Simulation summary

At the WC level, Mg3ZnO4 in P-43m shows a volume of 12.1 Å³ per atom.
At the MS1 level, InAl5AsSb5 in P3m1, no. 156 (under 6 GPa pressure) shows a volume of 27.1 Å³ per atom.
According to TASK, BeZn2STe2 in P63mc, no. 186 (biaxially strained by +3% in the (11-20) plane, cell otherwise fixed) has a calculated smallest direct gap of 1.509 eV.
At the r2SCAN level, LuScZnIn in I4/mmm, no. 139 (under biaxial strain of +1.5% in the (110) plane) shows a density of states within about 0.2 eV of the Fermi level of 0.640 states/eV per atom, an energy relative to the unstrained cell of 2.556 meV/atom and a mean in-plane stress, positive in tension of 1.270 GPa.
According to HSE06, SrCu2GeP in I4mm (remark: doubtful: it includes the strain energy of another functional's geometry) has an energy of formation of -0.52 eV per atom.
According to r2SCAN, KSbS2 in C2/c, no. 15 (uniaxially strained by +1.5% along [010], zero transverse strain) has an energy relative to the unstrained cell of 0.393 meV/atom and a uniaxial stress, positive in tension of 0.274 GPa.
According to HSE06, CsRbTlInTe2 in Pm has a hole mass (harmonic mean over directions) of 0.879 m_e and an energy of mixing from Cs2TlInTe2 and Rb2TlInTe2 in the Pm structure of -0.437 meV/atom.
According to r2SCAN-L, BaCuAs in P-6m2, no. 187 has a volume of 25.1 Å³ per atom.
According to r2SCAN, LiIn3P2Se2 in P-4m2, no. 115 has an energy of formation of -0.71 eV per atom.
According to HSE06, zinc monoxide (ZnO) in P63mc, no. 186 has a volume of 11.9 Å³ per atom.
At the LDA level, Ag2CdSiSe4 in I-42m, no. 121 shows a volume of 24.1 Å³ per atom.
At the PET-OMAD-S (machine-learned potential) level, Na2MgHfTe4 in P2/m, no. 10 (remark: without LO-TO splitting) shows a top optical phonon of 220 cm⁻¹.
At the r2SCAN level, LaPtAuIn in R3m, no. 160 shows a calculated band gap of 0.00 eV.
According to optB88-vdW, K3Sc3Se2STe3 in Cm, no. 8 has an energy of formation of -1.62 eV per atom.
In the lab, Rh2CoSb (I4/mmm) shows an ordered moment of 1.95 μB (single crystal, for Co, 25 K, XMCD sum rules). According to HISS, Rh2CoSb in I4/mmm has a density of states within about 0.2 eV of the Fermi level of 0.221 states/eV per atom, a spin polarisation near the Fermi level of 2.03 % and a largest spin moment on one atom of 2.405 μB.
According to vdW-DF3-opt2, Bi2S2Se in Immm, no. 71 has a volume of 29.8 Å³ per atom.